Q: What does r²SCAN+rVV10 give for Cs4HgAs2 (R-3m)?
A: The ΔE_f is -0.58 eV atom⁻¹.

Q: What does r2SCAN give for Cr3Ga (Pm-3n)?
A: The ΔE_f is -0.01 eV atom⁻¹.
Experimentally, Cr3Ga (Pm-3n) has a formation enthalpy of -47.2 kJ/mol (powder, 298 K, direct synthesis calorimetry).